Simulation summary

Task: estimate the PBE result for Ti5SiN8 [I-4] (-1% axial strain in the [100] direction) (remark: doubtful: the differences between the cells may be largely numerical noise or rounding).
Answer: average distance from each atom to its closest neighbor 1.857 Å

Q: What does PBEsol give for SnGe9Si2 [P3m1] (-1.2% biaxial strain in the (0001) plane)?
A: The cell volume per atom is 22.8 A^3/atom.

Task: estimate the PBE0 result for MgCdZn2Se4 [Pm].
Answer: computed energy band gap 2.82 eV

Task: estimate the PBEsol result for Ta3TiP4 [Pm-3m].
Answer: density of states N(E) averaged over approximately EF ± 0.2 eV 0.713 states/eV per atom

Experiment gives unstrained KF (Fm-3m) a volume of 19.11 Å³/atom (diffraction).
Task: estimate the LDA result for B1 KF (+0.5% axial strain in the [111] direction).
Answer: cell volume per atom 17.2 A^3/atom

Task: estimate the PET-MAD-S 1.6 (machine-learned potential) result for In2AlPAs2 [Cm] (+1.6% uniaxial strain along [010]).
Answer: cell volume per atom 25.7 A^3/atom

Task: estimate the r2SCAN+rVV10 result for Pb2TaSnO6 [P4/mmm] (external pressure of 2.5 GPa).
Answer: density of states N(E) averaged over approximately EF ± 0.2 eV 0.286 states/eV per atom

Task: estimate the PBE+D3(BJ) result for SiO2 [Fd-3m] (+1.2% axial strain in the [001] direction) (remark: doubtful).
Answer: hole eff. mass (directional harmonic avg.) 1.326 m_e

Q: What does r2SCAN give for Na4Br3Cl [Pm-3m] (biaxially strained by +2% in the (001) plane)?
A: The density ρ is 2.941 g/cm^3, the average distance from each atom to its closest neighbor is 2.907 Å, the shortest Cl–X distance (X in the first shell) is 2.907 Å, the largest Cl–ligand distance in the first coordination shell is 2.986 Å and the out-of-plane strain normal to (001) is -0.679 %.

Task: estimate the GFN1-xTB (tight binding) result for Ga2Al3SbAs4 [I-4m2].
Answer: cell volume per atom 23.4 A^3/atom

Task: estimate the PBE result for ZrTi3Si4 [Cc] (+1.5% equibiaxial strain in (001), other strain components zero).
Answer: average distance from each atom to its closest neighbor 2.525 Å, shortest Ti–X distance (X in the first shell) 2.607 Å and largest Ti–ligand distance in the first coordination shell 2.890 Å

Task: estimate the RPBE result for cubic ZrN (biaxially strained by -3% in the (001) plane) (remark: without LO-TO splitting).
Answer: highest-frequency Γ mode without LO–TO splitting 547 cm⁻¹